monoclinic As1 Cs1 Hg1 Se3 in P2₁/c, No. 14 was studied in r2SCAN+rVV10, where its volume equals 31.9 Å³/atom. In the lab, As1 Cs1 Hg1 Se3 (P21/c) shows a volume of 31.83 Å³/atom (296 K, diffraction).
Within r2SCAN+rVV10, V(CN2)F in Cmcm is found to have a volume of 10.6 Å³/atom.
Within r2SCAN meta-GGA, GdScGe2O7 in C2 is found to have a volume of 13.2 Å³/atom.
triclinic C₆H₁₆CoN₁₀O₈ in P1̄, No. 2 was studied in r2SCAN+rVV10, where its volume equals 8.3 Å³/atom. As measured, it has a volume of 8.76 Å³/atom (193 K, diffraction).
orthorhombic Ag1 Ge1 Sr1 Zn2 in Imm2, No. 44 was studied in r2SCAN meta-GGA, where its volume equals 20.7 Å³/atom.
Within r2SCAN meta-GGA, CuCrSnS4 in Imma is found to have a volume of 18.9 Å³/atom.
Within r2SCAN meta-GGA, tetragonal Ag1 Nb1 O4 Rb2 in I4̄, No. 82 is found to have a volume of 19.5 Å³/atom.
Within r2SCAN+rVV10, monoclinic Ag1 Br4 Rb1 Sn1 in P2₁/m, No. 11 is found to have a volume of 32.1 Å³/atom.
Within r2SCAN meta-GGA, orthorhombic S3 Sb1 Y4 in Cmmm, No. 65 is found to have a volume of 23.3 Å³/atom.
Within r2SCAN meta-GGA, hexagonal As1 Bi1 C2 Hf4 in P6̄m2, No. 187 is found to have a volume of 17.0 Å³/atom.
Within r2SCAN+rVV10, rhombohedral Cl1 Lu1 O1 in R3̄m, No. 166 is found to have a volume of 18.1 Å³/atom.
Within r2SCAN+rVV10, Sr4P2BrCl in P2/m is found to have a volume of 30.5 Å³/atom.
Within r2SCAN+rVV10, monoclinic C₈H₄ClN₂OTl in P2₁/c, No. 14 is found to have a volume of 12.3 Å³/atom.
orthorhombic Ca3 S7 Sn2 in Ima2, No. 46 was studied in r2SCAN+rVV10, where its volume equals 26.3 Å³/atom.
orthorhombic Co2 Cs2 Pd1 Se4 in Fmmm, No. 69 was studied in r2SCAN+rVV10, where its volume equals 26.8 Å³/atom.
orthorhombic Ba1 O5 Pu1 Rb2 in Immm, No. 71 was studied in r2SCAN+U, where its volume equals 19.2 Å³/atom.
Within r2SCAN meta-GGA, hexagonal Ca5 Si7 in P6̄2m, No. 189 is found to have a volume of 22.4 Å³/atom.
Within r2SCAN meta-GGA, Sr2RuO4 in I41/acd is found to have a volume of 13.7 Å³/atom. When Sr2RuO4 (I4/mmm) is measured, the volume is 13.55 Å³/atom (100 K, diffraction).
monoclinic At1 O8 S2 Tl1 in C2/m, No. 12 was studied in r2SCAN meta-GGA, where its volume equals 17.7 Å³/atom.
Within r2SCAN meta-GGA, BaBeUS4 in P21/m is found to have a volume of 23.0 Å³/atom.
tetragonal Au1 Pd7 Te2 in I4/mmm, No. 139 was studied in r2SCAN meta-GGA, where its volume equals 18.0 Å³/atom.
monoclinic Al1 Ga3 Zr3 in C2/m, No. 12 was studied in r2SCAN meta-GGA, where its volume equals 18.6 Å³/atom.
orthorhombic Ga9 Mn2 Y3 in Immm, No. 71 was studied in r2SCAN meta-GGA, where its volume equals 18.0 Å³/atom.
Within r2SCAN meta-GGA, LiCa7Ge3H3 in Pnma is found to have a volume of 21.0 Å³/atom.